B2 PdIn (-1.5% [001] uniaxial strain) was studied in r²SCAN, where its lowest zone-centre optic mode frequency (negative when imaginary) equals 139.7 cm^-1.
Within r2SCAN+rVV10, Ta2VC3 (Immm, no. 71) ((001) in-plane biaxial strain of +2.4%, no out-of-plane cell relaxation) is found to have a D(E) averaged from about 0.2 eV below to about 0.2 eV above EF of 0.461 states/eV per atom.
Within r²SCAN, an isolated sheet of MgGeSe3 is found to have a computed band gap Eg of 0.00 eV.
Within SevenNet-l3i5 (machine-learned potential), Sr2SnTiO6 (P4/mmm) is found to have a formation energy from the elements of -2.66 eV atom⁻¹.
Within rev-vdW-DF2, Sc3B5N8 (Pmm2, no. 25) (in the Al3B5N8 lattice) is found to have a D(E) averaged from about 0.4 eV below to about 0.4 eV above EF of 0.114 states/eV per atom.
Within MACE-MPA-0 (machine-learned potential), Zr3CN2 (C2/m, no. 12) is found to have a formation energy from the elements of -1.51 eV atom⁻¹.
MgGaAlO4 (Imma, no. 74) (biaxial ε∥ = -1.5%, (001) plane) was studied in PET-OMAD-S (machine-learned potential), where its energy difference ΔE with respect to the unstrained lattice equals 3.059 meV per atom and its ⟨σ∥⟩ (tension positive) equals -3.412 GPa.
Ti3AlN (Pm-3m) (+3% uniaxial strain along [110], other dimensions held) was studied in PBEsol, where its lowest zone-centre optic mode frequency (negative when imaginary) equals 171.8 cm^-1.
Within SevenNet-l3i5 (machine-learned potential), Al7P3As4 (C2, no. 5) is found to have a GH of 35.20 GPa and a VRH Young's modulus of 91.70 GPa.
HgZnS2 (P3m1) (-1.6% uniaxial strain along [0001]) was studied in PBE, where its lowest zone-centre optic mode frequency (negative when imaginary) equals 37.67 cm^-1.
Pb6HgZnSe8 (P2/m, no. 10) was studied in MACE-MPA-0 (machine-learned potential), where its cell volume per atom equals 30.2 Å³/atom.
Within SevenNet-0 (machine-learned potential), RuNiCu (P3m1, no. 156) is found to have a GH of 48.04 GPa, a VRH Young's modulus of 131.2 GPa, a C11 of 239.5 GPa, a C12 of 152.4 GPa, a C13 of 100.2 GPa and a C33 of 281.2 GPa.
Measurements on NbN (P63/mmc) find a = 2.968, c = 5.535 Å (δ', anti-NiAs type, nominal formula, NbNx). Measurements on NbN (fcc, Fm-3m) find a density of 8.4 g/cm³ (298 K). anti-NiAs-type NbN was studied in LDA, where its D_calc equals 8.482 g/cm³, its average nearest-neighbor distance ⟨dNN⟩ equals 2.208 Å, its cell length a equals 2.891 Å, its unit-cell parameter c equals 5.783 Å and its shortest Nb–X distance (X any atom) equals 2.208 Å.
Within vdW-DF-C09, CuBiBr2I2 (P2/m) (at 6 GPa) is found to have a me* of 0.35 m0.
wurtzite MgTe (P63mc) (-0.5% biaxial strain in the (0001) plane) was studied in PBEsol, where its direction-averaged hole mass mh (harmonic mean) equals 0.439 m0.
Within rev-vdW-DF2, Ge3Ta5C5Sn3 (P3m1, no. 156) (8 GPa) is found to have a D(E) averaged from about 0.4 eV below to about 0.4 eV above EF of 0.516 states/eV per atom.
Cs2MoHgF6 (Fm-3m, no. 225) was studied in RPBE+U, where its maximum spin magnetic moment on a single atom equals 1.746 μB.
Measurements on PbZrO3 (Pm-3m) find a density of 7.9826 g/cm³ (cubic perovskite, 520 K, X-ray density from lattice constant). Within PBEsol, cubic PbZrO3 (Pm-3m) (remark: doubtful) is found to have a D_calc of 8.089 g/cm³.
Within rev-vdW-DF2, Ni2As2S3Se3 (R3, no. 146) (in the Ni2P2S3Se3 lattice) is found to have a computed band gap Eg of 0.00 eV.
Within PBEsol, PtCoOSe (R3m, no. 160) is found to have an average Fermi velocity of 3.299 10⁵ m/s.
Experiment gives Mo0.5W0.5Se2 (monolayer, P63/mmc) an optical gap of 1.57 eV (monolayer, 300 K, photoluminescence). Within HSE06@PBE, WMoSe4 (Pmma, no. 51) ((100) in-plane biaxial strain of +2%, no out-of-plane cell relaxation) is found to have a computed band gap Eg of 1.18 eV.
Within SevenNet-l3i5 (machine-learned potential), Ba2ZrSnO6 (P4/mmm, no. 123) is found to have a GH of 88.75 GPa, a VRH Young's modulus of 221.7 GPa, a C11 of 267.1 GPa, a C12 of 98.63 GPa, a C13 of 81.33 GPa and a C33 of 268.1 GPa.
SrZn2Sb2 (P-3m1, no. 164) (+3% [11-20] uniaxial strain) was studied in r²SCAN, where its energy difference ΔE with respect to the unstrained lattice equals 5.441 meV per atom and its uniaxial stress σ (positive in tension) equals 2.196 GPa.
β-Ga2O3 (C2/m) (+3% biaxial strain in the (001) plane, other dimensions held) was studied in PBE, where its energy difference ΔE with respect to the unstrained lattice equals 20.80 meV per atom and its ⟨σ∥⟩ (tension positive) equals 9.907 GPa.
Within SevenNet-0 (machine-learned potential), TaW3Se4Te4 (P3m1) (remark: doubtful: it includes the strain energy of another functional's geometry) is found to have a formation energy from the elements of -0.42 eV atom⁻¹.
MnPtNi2 (R-3m, no. 166) was studied in LDA (remark: not the ground state), where its magnetic moment equals 0.62 μB/atom.
NbTiN2 (P3m1, no. 156) was studied in PET-OMat-S (machine-learned potential) (remark: without LO-TO splitting), where its highest-frequency Γ mode without LO–TO splitting equals 567 cm^-1.
TiMoSi4 (Amm2, no. 38) (-0.8% [100] uniaxial strain) was studied in PBEsol, where its cell volume per atom equals 13.8 Å³/atom.
SnGeO2 (P4mm, no. 99) was studied in rev-vdW-DF2, where its me* equals 0.28 m0.
An isolated sheet of Sb2Ge3O9 (+1.5% in-plane uniaxial strain perpendicular to the shortest lattice vector) was studied in SevenNet-l3i5 (machine-learned potential), where its energy difference ΔE with respect to the unstrained lattice equals 0.404 meV per atom and its 2D uniaxial stress σ (positive in tension) equals 0.265 N/m.
As measured, SnSeS (alloy, P-3m1) has a band gap of 1.59 eV (nanostructure, diffuse reflectance). SnSeS (P1) (+1% biaxial strain in the (001) plane) was studied in GW (G0W0@PBE), where its computed band gap Eg equals 1.12 eV.
Within PBEsol, CaAgO2 (Cmme) (-1.2% uniaxial strain along [001]) is found to have a cell volume per atom of 13.0 Å³/atom.